First-principles data

crystal; symmetry; case; functional; remark; calculated bandgap [eV]; experimental value
Pd2P4SO11; P2; -; hybrid DFT (HSE06); -; 3.73; -
YFe2Ga2C; P4/mmm; -1.5% (001) biaxial strain; SOGGA; -; 0.00; -
GaPS2TeSe; P1; in the AlPS2TeSe lattice; B3LYP; -; 2.53; -
cadmium diarsenide; P-3m1; -; r²SCAN+rVV10; -; 0.00; CdAs2 (I4122): band gap 1.0 eV (298 K)
Sr2MgWO6; P-1; -; hybrid DFT (HSE06); -; 4.50; Sr2MgWO6 (I4/m): optical gap 3.6 eV (at room temperature, from the onset of optical absorption)
alpha-nitrogen (N); -; at 1.5 GPa; PBEsol+D3(BJ); -; 6.85; N2 (Pa-3): optical gap 8.5 eV (film, 6 K, VUV absorption)
Li2AgAuZrS4; I222; -; DFT (r2SCAN); -; 1.76; -
calcium nitride hydride; P-3m1; -; GW (G₀W₀@r²SCAN); -; 2.72; -
2H-tungsten diselenide; -; ε_[11-20] = +1.5%, uniaxial; HSE06+D3(BJ); -; 1.47; WSe2 (P63/mmc): band gap 1.2 eV (n-type)
germanium dichloride; Pnma; -; rVV10; doubtful: it relaxed to a cell whose proportions differ from the given one's by over 8%; 0.90; -
MnZn3Te4; P-42m; +1.6% biaxial strain in (110), no Poisson relaxation; hybrid DFT (HSE06); -; 2.06; -
Föppl-structure lithium peroxide; -; +0.8% (10-10) biaxial strain; DD-PBE0; -; 5.79; unstrained LiO (P63/mmc): optical gap 3.0 eV (powder, 295 K, UV/Vis diffuse reflectance)
Bi2Sb2SSeTe4; Cm; ε_[001] = +2%, uniaxial; r²SCAN+D3(BJ); -; 0.52; -
MgTiRuIr; F-43m; -; DFT (PBEsol); -; 0.00; -
WP; I41md; -; hybrid DFT (HSE06); -; 0.00; WP (Pnma): band gap 0 eV (a metal, no gap)
L12-ordered Pt3Ni; -; strained +6.75% in shear between [110] and [001]; r²SCAN+rVV10; -; 0.00; -